Simulation summary

[r2SCAN] PdAl [P213], Ir substituting for Al, 1 in 16: average DOS within approximately ±0.4 eV of the Fermi level = 0.358 states/eV per atom
[r2SCAN] Y5PtSe4 [No. 139], (100)-oriented surface, 6.0-Å-thick slab: specific surface energy = 1.09 J/m²
[Stillinger-Weber (force field)] ordered Cd0.25Hg0.25Zn0.5S0.75Se0.25 [No. 8]: cell volume per atom = 23.1 Å³/atom
[r²SCAN+D3(BJ)] Sr4IrO6 [R-3c], As substituting for O, 1 in 24: calculated largest gap near E_F = 1.070 eV, calculated energy separation between the highest filled and lowest empty states = 0.000 eV
[AM05] cubic BaZrO3 [Pm-3m], W substituting for Zr, 1 in 8 (remark: doubtful: the moment doesn't fit the electron count, so bands are partly filled on this k-mesh): calculated largest gap near E_F = 2.302 eV, calculated energy separation between the highest filled and lowest empty states = 0.000 eV; vs expt.: undoped BaZrO3 (perovskite, Pm-3m): band gap = 5.0 eV (powder, optical spectroscopy)
[r²SCAN+rVV10] wurtzite-stannite Cu2ZnSiS4: calculated largest gap near E_F = 1.810 eV, calculated energy separation between the highest filled and lowest empty states = 1.810 eV; vs expt.: band gap = 3.1 eV (wurtz-stannite, indirect, E parallel to c, extrapolated to 0 K)
[r2SCAN] Sr3IrN3 [No. 176]: average DOS within approximately ±0.4 eV of the Fermi level = 0.586 states/eV per atom
[PBEsol] MnCoGe [No. 194], vanadium on the manganese site, x_V = 25% (remark: doubtful): average DOS within approximately ±0.4 eV of the Fermi level = 0.867 states/eV per atom, spin polarisation of the electronic states near the Fermi level = -14.51 %, net μ_spin per cell = 7.948 μ_B, highest spin moment of any atom = 2.656 μ_B